compound	space group	system	method	remark	computed electronic band gap [eV]	experiment
ordered Al0.125In0.875Se	No. 8	-	PBEsol+D3(BJ)	-	0.53	-
CaCu2GeSe4	No. 121	-	r2SCAN+rVV10+SOC	-	0.95	-
MgCo2AsP	No. 42	-	HSE	-	0.00	-
MgBe2S3	No. 9	-	WC	-	3.13	-
NbVB	No. 139	(100) facet, 8.2 Å thick film	GGA-PBEsol	-	0.00	-
ScNbPt2Sn2	No. 31	(100) facet, 8.8 Å thick film	GGA-PBEsol	doubtful: the gap is so narrow that the bands may be crossed or inverted	0.11	-
Mg3RhAl3Si2	P-62m	(10-10) surface, 11.6 Å film	PBEsol+DMFT	-	0.00	-
V2Fe3S4	Cm	-	r²SCAN	doubtful	0.00	-
Pb2SnSTe2	No. 164	(11-20) facet, 8.8 Å thick film	r²SCAN	-	0.99	-
Nb2RuAl3	-	film with its surfaces parallel to the (10-10) planes, thickness: approx. 13 Å, indexing: ordered cell, substitution: Ti for outermost Al	HSE	-	0.00	-
CsK2Br3	No. 71	(010) facet, 6.9 Å thick film	HISS	-	5.87	-
AgF2	No. 140	-	r2SCAN+SOC	-	0.15	AgF2 (alpha-AgF2, Pbca): band gap 2.2 eV (ceramic, spectroscopic ellipsometry)
CuSnO3	Pmma	-	rev-vdW-DF2	-	0.00	-
Sc2InN	No. 63	(001) facet, 6.7 Å thick film	GGA-PBEsol	-	0.00	-
CuWO4	No. 14	-	r²SCAN	not the ground state	0.40	CuWO4 (P-1): optical gap 2.3 eV (from a fit that assumes an indirect gap, at room temperature, by optical absorption, on a single crystal)
Pb4SnS5	C2/m	(110) surface, 7.8 Å film	HISS+SOC	-	1.76	bulk Pb0.8Sn0.2S (alloy, Pnma): band gap 1.22 eV (295 K, diffuse reflectance)